First-principles data

Task: estimate the LAK result for SrNi2Cu3 (space group P6/mmm) (on the lattice of SrNi2Zn3).
Answer: net magnetic moment 0.05 μB per atom

Q: What does DFT-HSE06 give for MoFeCoPb (space group F-43m)?
A: The net magnetic moment is 1.24 μB per atom.

Q: What does DFT-PBEsol give for monoclinic CoFe₃Cu (space group P2/m)?
A: The net magnetic moment is 1.68 μB per atom.

Task: estimate the DFT (LDA) result for monoclinic Ru₂Co (space group C2/c).
Answer: net magnetic moment 0.00 μB per atom

Q: What does DFT (LDA) give for monoclinic Fe₃Co₂Ni (space group P2/m)?
A: The net magnetic moment is 1.93 μB per atom.

Task: estimate the DFT-HSE06 result for pyrochlore Lu₂V₂O₇ (space group Fd3̄m) (+2.4% [110] uniaxial strain).
Answer: net magnetic moment 0.18 μB per atom
As measured, unstrained Lu2V2O7 (pyrochlore, Fd-3m) has a saturation moment per atom of 0.169 μB (4.2 K).

Task: estimate the DFT-PBEsol result for tetragonal WRu₂Ni (space group P4/mmm) (with the lattice vectors of NbRu₂Ni).
Answer: net magnetic moment 0.00 μB per atom

Task: estimate the HISS result for tetragonal Sc₃CoNiPt (space group I4/mmm).
Answer: net magnetic moment 0.18 μB per atom

Task: estimate the DFT (LDA) result for tetragonal Sc₂CoAg (space group P4/mmm) (at a pressure of 1.5 GPa).
Answer: net magnetic moment 0.06 μB per atom

Task: estimate the DFT-r2SCAN result for tetragonal IrCo₄ (space group I4/m).
Answer: net magnetic moment 1.73 μB per atom

Task: estimate the LDA (VWN) result for Co4Zn (space group I4/m) (at 4 GPa).
Answer: net magnetic moment 1.16 μB per atom

Q: What does GAM give for hexagonal CeCuGe (space group P6₃/mmc) (remark: doubtful: it relaxed to a cell whose proportions differ from the given one's by over 8%)?
A: The net magnetic moment is 0.34 μB per atom.
Measurements on it find a saturation moment per atom of 0.4 μB (powder, 4.2 K, magnetization to 35 T extrapolated to zero field).

Q: What does AM05+SOC give for trigonal CrSe₂ (space group P3̄m1)?
A: The net magnetic moment is 0.74 μB per atom.

Q: What does r2SCAN+D3(BJ) give for hexagonal VTe₂ (space group P6₃mc)?
A: The net magnetic moment is 0.44 μB per atom.

Task: estimate the r2SCAN0 result for M'-GdTaO₄ (biaxial ε∥ = +1%, (001) plane).
Answer: net magnetic moment 1.17 μB per atom
Measurements on unstrained GdTaO4 (C2/c) find a saturation moment per atom of 1.147 μB (powder, saturating magnetisation at 2 K and 9 T).

Q: What does HSE12s give for tetragonal Co₂AlGe (space group P4/mmm)?
A: The net magnetic moment is 0.54 μB per atom.

Task: estimate the DFT-r2SCAN result for cubic MgMo₂Se₄ (space group Fd3̄m) (remark: not the ground state).
Answer: net magnetic moment 0.86 μB per atom

Task: estimate the DFT (LDA) result for tetragonal CoIrNi₂Cu₈ (space group I4/mmm).
Answer: net magnetic moment 0.18 μB per atom

Task: estimate the DFT-HSE06 result for Fe2Co3Ge (space group P-3m1) (-1% uniaxial strain along [0001]).
Answer: net magnetic moment 1.83 μB per atom

Task: estimate the MN15-L result for hexagonal Y₂Co₂Te (space group P6̄m2).
Answer: net magnetic moment 0.48 μB per atom

Q: What does DFT-r2SCAN give for tetragonal Sc₂RuFe (space group P4/mmm)?
A: The net magnetic moment is 0.47 μB per atom.

Task: estimate the WC result for cubic FePdNi₄ (space group F4̄3m) (remark: doubtful).
Answer: net magnetic moment 0.87 μB per atom

Q: What does OFR2 give for Mn2Ge (space group P63/mmc) (+1% biaxial strain in the (0001) plane)?
A: The net magnetic moment is 1.49 μB per atom.

Task: estimate the DFT-r2SCAN result for cubic Sc₃CoAl₄ (space group Im3̄m).
Answer: net magnetic moment 0.28 μB per atom

Task: estimate the LDA+SOC result for tetragonal TaV₂N₃ (space group P4/mmm) (with the lattice vectors of TaNb₂N₃).
Answer: net magnetic moment 0.04 μB per atom

Q: What does DFT-PBEsol give for Co10SiGe (space group C2/m) (remark: doubtful: it relaxed to a cell whose proportions differ from the given one's by over 8%)?
A: The net magnetic moment is 0.99 μB per atom.

Task: estimate the r2SCAN+SOC result for Heusler Co2MnGa (space group Fm-3m).
Answer: net magnetic moment 1.09 μB per atom
As measured, it has a saturation moment per atom of 1.012 μB (L21 full Heusler (Cu2MnAl type), magnetometry).

Q: What does DFT-PBEsol give for tetragonal MgCu₂VTe₄ (space group I4̄2m) (with the lattice vectors of MgCu₂SnTe₄)?
A: The net magnetic moment is 0.12 μB per atom.

Q: What does DFT (LDA) give for L10 MnPd (space group P4/mmm) (+1% [001] uniaxial strain)?
A: The net magnetic moment is 0.00 μB per atom.

Task: estimate the DFT (LDA) result for trigonal SrRuTeO₆ (space group P312) (-2.4% uniaxial deformation along [0001], cell otherwise fixed).
Answer: net magnetic moment 0.22 μB per atom

Q: What does PBEsol+SOC give for tetragonal ErOF (space group P4/nmm)?
A: The net magnetic moment is 0.95 μB per atom.

Q: What does r2SCAN+rVV10 give for L12 MnPt₃ (biaxial ε∥ = -1.6%, (110) plane)?
A: The net magnetic moment is 1.15 μB per atom.
In the lab, unstrained MnPt3 (Cu3Au type, Pm-3m) shows a saturation moment per atom of 1.01 μB (0 K, ordered state).